Computed values

* trigonal Ba3SrTa2O9 (space group P-3m1): r2SCAN theoretical band gap 4.0 eV
* tetragonal Ba(OH)F·2H2O (space group P4/nmm): HSE06 theoretical band gap 6.5 eV
* cubic Cs2InGaCl6 (space group Fm-3m): r²SCAN+rVV10 theoretical band gap 1.8 eV
* triclinic AgAl3S5 (space group P1): DD-r²SCANH with spin-orbit coupling theoretical band gap 4.5 eV
* hexagonal Ca2Cl3 (space group P63mc): DD-r²SCANH theoretical band gap 2.4 eV
* monoclinic CuIrTeSe3 (space group P21): r2SCAN theoretical band gap 0.0 eV
* calcium oxyapatite (Ca10O(PO4)6): DD-r²SCANH theoretical band gap 6.1 eV
* orthorhombic RbPbF3 (rubidium lead fluoride) (space group Pnma): HSE06 theoretical band gap 5.4 eV
* orthorhombic CsNaSn2 (space group Pbca): HSE06 theoretical band gap 1.3 eV
* monoclinic Li8Sb2S7 (space group P2): HSE06 theoretical band gap 2.9 eV
* Cs2AgBiCl6 (space group P-3m1): HSE06 theoretical band gap 4.2 eV; vs observed: Cs2AgBiCl6 (double perovskite, Fm-3m): band gap = 2.77 eV
* tetragonal TlCu3S2 (space group P-42m): HSE06 theoretical band gap 2.1 eV
* tetragonal BeGeP2 (space group I-42d): HSE06 theoretical band gap 1.6 eV
* FeSi-type OsSi (space group P213): HSE06 theoretical band gap 1.1 eV; vs observed: band gap = 0.34 eV (cubic)
* trigonal GeP (germanium phosphide) (space group P3m1): r²SCAN+D4 theoretical band gap 0.0 eV; vs observed: GeP (C2/m): band gap = 0.9 eV
* hexagonal Fr3SnBr5 (space group P63/mcm): HSE06 theoretical band gap 3.3 eV
* trigonal CsKZrF6 (space group P3m1): HSE06 theoretical band gap 9.2 eV
* tetragonal CsCuI3 (space group I4/mmm): r2SCAN theoretical band gap 0.3 eV
* orthorhombic Cs2CoP2 (space group Cmcm): r2SCAN theoretical band gap 0.0 eV
* LiZrIrSn (space group F-43m), start: HSE06: GW (G0W0 from HSE06) theoretical band gap 2.1 eV
* Gd3Ga5O12 (space group Ia-3d): r2SCAN theoretical band gap 4.0 eV; vs observed: band gap = 5.7 eV (garnet, 298 K)
* rhombohedral LaUN2 (space group R-3m): r2SCAN theoretical band gap 0.0 eV
* cubic BaCaBiScO6 (space group F-43m): HSE06 theoretical band gap 3.8 eV
* monoclinic Li2BeH4 (lithium tetrahydroberyllate) (space group P21/c): DD-RSH-CAM theoretical band gap 7.4 eV